formula  symmetry  functional  remark  result  measured
Mo₂TeSe₃  P3m1  HSE06  -  calculated min. direct gap 1.35 eV  Mo2TeSe3 (alloy, P63/mmc): optical gap 1.42 eV (1 layer, photoluminescence peak)
Mg₂HgS₃  Fdd2  TASK  -  calculated direct–fundamental bandgap difference (TASK) 0.00 eV  -
La5AlSi2O13  Pm  r2SCAN  -  theoretical density 5.49 g cm⁻³; energy relative to competing phases 5 meV per atom; crystal binding energy relative to isolated atoms 6.91 eV atom⁻¹  -
half-Heusler YPtSb  -  HSEsol  -  mean atomic volume 23 Å^3/atom  volume 23.05 Å³/atom (diffraction)
MnCu₃  Pm3̄m  r²SCAN+DMFT at 600 K with a fixed double counting, paramagnetic, with an assumed rate for phonons  -  ρ_DMFT(600 K) 86 μΩ cm; S(600 K) from paramagnetic DMFT 43 μV K⁻¹  -
HfSiAs  P4/nmm  r2SCAN  -  theoretical density 8.82 g cm⁻³; energy relative to competing phases 21 meV per atom; crystal binding energy relative to isolated atoms 5.38 eV atom⁻¹; electronic density of states at the Fermi level N(EF) 0.30 per eV per atom  -
CuIn2AsTe2  I-4m2  Boltzmann equation in r²SCAN+rVV10  -  r2SCAN BTE coherent share of κ_lat at 300 K 0.90 %; ratio of largest to smallest principal lattice thermal conductivity at 300 K from the phonon Boltzmann equation at the r²SCAN level 1.50; lowest principal lattice thermal conductivity at 300 K from the phonon Boltzmann equation with r2SCAN force constants 6.48 W m-1 K-1; mean phonon Γ/ω at 300 K (r2SCAN BTE) 1.36 %; r²SCAN+rVV10 κl,avg at T = 300 K 8.65 W m-1 K-1  -
Sr₂Ge₃O₈  C2/m  r²SCAN+rVV10  -  formation energy from the elements -2.4 eV atom⁻¹  -
CuZn₂AlSe₄  I4̄2m  r²SCANh  -  εs 9  -
Li₄Ca₃Si₂N₆  C2/m  HSE06  -  calculated band gap 3.5 eV  -
UHf₃N₄  R3̄m  r2SCAN  the magnetic order is undecided  largest atom-resolved magnetic moment 1.59 μ_B; magnetic polarization J 0.24 T; magnitude of the spin polarization at the Fermi level 19 %; energy change from FM to the most stable non-FM ordering 0.0 meV per magnetic atom  -
Sn₃S₂Br₂  C2/m  optB86b-vdW  -  mean atomic volume 28 Å^3/atom  -